* Al2Te2S (P1): r²SCAN+D3(BJ) (remark: doubtful) hole eff. mass (directional harmonic avg.) 0.792 m₀
* AlCoVLi (F-43m): DFT-PBEsol (remark: doubtful: the gap is so narrow that the bands may be inverted) hole eff. mass (directional harmonic avg.) 0.377 m₀
* Ga3Cs3SbAs2H3 (R3): DFT-PBEsol (remark: doubtful) hole eff. mass (directional harmonic avg.) 0.134 m₀
* GaYCO (R-3m): SOGGA hole eff. mass (directional harmonic avg.) 0.291 m₀
* BiLi2NaBr6 (R3): DFT-r2SCAN hole eff. mass (directional harmonic avg.) 1.773 m₀
* Ge2MgSe2Te (Immm): r²SCAN+rVV10 (remark: doubtful: the gap is so narrow that the bands may be inverted) hole eff. mass (directional harmonic avg.) 0.103 m₀
* AlIn5P6 (Pmm2): DFT-PBEsol hole eff. mass (directional harmonic avg.) 0.176 m₀, arithmetic mean of the Voigt and Reuss shear moduli 34.18 GPa, aggregate Young's modulus Y (VRH) 88.17 GPa, ν_VRH 0.290, empirical-model Hv 5.161 GPa
* In4PAsSb2 (P-4m2): DFT-HSE06 (remark: doubtful: the gap is so narrow that the bands may be inverted) hole eff. mass (directional harmonic avg.) 0.055 m₀
* Al4NAs2Sb (I-4): DFT-r2SCAN (remark: doubtful) hole eff. mass (directional harmonic avg.) 0.359 m₀
* Cd2HgZn3Se6 (P3m1): r²SCAN+SOC hole eff. mass (directional harmonic avg.) 0.238 m₀
* BTeF (Amm2): PBEsol+D3(BJ) (remark: doubtful: it relaxed to a cell whose proportions differ from the given one's by over 8%) hole eff. mass (directional harmonic avg.) 0.455 m₀, arithmetic mean of the Voigt and Reuss shear moduli 8.08 GPa, aggregate Young's modulus Y (VRH) 20.75 GPa, ν_VRH 0.284
* ordered Lu2Se2.5S0.5 (Pm): DFT-PBEsol hole eff. mass (directional harmonic avg.) 0.573 m₀, arithmetic mean of the Voigt and Reuss shear moduli 21.55 GPa, aggregate Young's modulus Y (VRH) 54.74 GPa, ν_VRH 0.270, longitudinal wave velocity of the polycrystalline aggregate 3.086 km s⁻¹
* RhNaCs2Cl6 (Fm-3m): TASK (remark: doubtful) hole eff. mass (directional harmonic avg.) 3.980 m₀
* Sr2TaNO3 (Cmcm): LMBJ (remark: doubtful) hole eff. mass (directional harmonic avg.) 0.655 m₀
* Mg2Pb3S3Se2 (R-3m): SOGGA hole eff. mass (directional harmonic avg.) 0.221 m₀
* Pb4CdTe5 (I4/mmm): DFT-r2SCAN (remark: doubtful) hole eff. mass (directional harmonic avg.) 0.170 m₀
* PtNaRbC2 (P3m1): DFT-PBEsol (remark: doubtful) hole eff. mass (directional harmonic avg.) 0.467 m₀
* MgSiF6 (Fm-3m): SCAN+rVV10 (remark: doubtful) hole eff. mass (directional harmonic avg.) 2.679 m₀
* Be2PAt (I-42d): TASK hole eff. mass (directional harmonic avg.) 0.355 m₀
* Bi2O2Se (Immm): DFT-r2SCAN hole eff. mass (directional harmonic avg.) 0.752 m₀ [experiment: Bi2O2Se (I4/mmm): hole mass = 2.41 m_e (single crystal, longitudinal, ARPES)]
* Hg2Pb3Se5 (R3m): r²SCAN+rVV10 hole eff. mass (directional harmonic avg.) 0.539 m₀
* AlScYN3 (C2/m): DFT-r2SCAN hole eff. mass (directional harmonic avg.) 0.443 m₀
* Mg2RbBO3Br2 (R32): DFT-PBEsol hole eff. mass (directional harmonic avg.) 2.175 m₀, arithmetic mean of the Voigt and Reuss shear moduli 12.07 GPa, aggregate Young's modulus Y (VRH) 32.04 GPa, second-order elastic constant C11 79.09 GPa, second-order elastic constant C12 29.52 GPa
* Mg2NaRbP2 (P4mm): DFT (LDA) hole eff. mass (directional harmonic avg.) 0.685 m₀
* RbClF6 (R-3m): optB88-vdW (remark: doubtful) hole eff. mass (directional harmonic avg.) 4.419 m₀
* Cs2RbKF4 (P2/m): HSE12s (remark: doubtful) hole eff. mass (directional harmonic avg.) 2.429 m₀
* ordered AlP0.75As0.25 (Amm2): optPBE-vdW hole eff. mass (directional harmonic avg.) 0.331 m₀, arithmetic mean of the Voigt and Reuss shear moduli 46.11 GPa, aggregate Young's modulus Y (VRH) 115.5 GPa, ν_VRH 0.252, empirical-model Hv 6.962 GPa
* ordered Mg0.5Zn0.5Se (R-3m): r²SCAN+D3(BJ) (remark: doubtful) hole eff. mass (directional harmonic avg.) 0.567 m₀
* AlIn2AgF6 (Fm-3m): LAK hole eff. mass (directional harmonic avg.) 2.018 m₀
* Y2S2Se (Immm): WC hole eff. mass (directional harmonic avg.) 0.627 m₀
* CsBaP (P4/nmm): HLE16 (remark: doubtful) hole eff. mass (directional harmonic avg.) 1.951 m₀
* In2AlP2As (Cm): DFT (LDA) hole eff. mass (directional harmonic avg.) 0.154 m₀